Simulation summary

1. hexagonal Ni2Mo3O8 (nickel molybdenum oxide) in P6_3mc, no. 186: r2SCAN+rVV10 largest atomic spin magnetic moment 1.664 μ_B; vs experimental value: ordered moment 1.1 μB (hexagonal, polar honeycomb M2Mo3O8 type, single crystal, for Ni, 2 K, single-crystal neutron diffraction)
2. tetragonal La2FeAlO6 (lanthanum iron aluminum oxide) in I4/m, no. 87: AM05 (remark: not the ground state) largest atomic spin magnetic moment 3.984 μ_B
3. Ba2NiF6 (barium nickel fluoride), thin film exposing the (0001) face, ≈9-Å-thick layer with the outermost Ba substituted by Sr, indices in the ordered crystal's lattice basis: HISS largest atomic spin magnetic moment 1.790 μ_B
4. KFeSSe in P2: r2SCAN+rVV10 largest atomic spin magnetic moment 3.354 μ_B
5. NpCl3 in P63/m, (0001) surface, 10.5 Å film: hybrid DFT (HSE06) largest atomic spin magnetic moment 3.958 μ_B
6. tetragonal BaCrS2 (barium chromium sulfide) in P4/nmm, no. 129: r2SCAN+rVV10 largest atomic spin magnetic moment 3.356 μ_B
7. CsGdS2 in P63/mmc, neutral Gd vacancy, 32-atom cell: DFT (r2SCAN) largest atomic spin magnetic moment 7.003 μ_B
8. trigonal PbMn2Cl6 (lead manganese chloride) in P-31m, no. 162, (10-11) surface plane, 12.4 Å thick layer: r2SCAN+rVV10 largest atomic spin magnetic moment 4.553 μ_B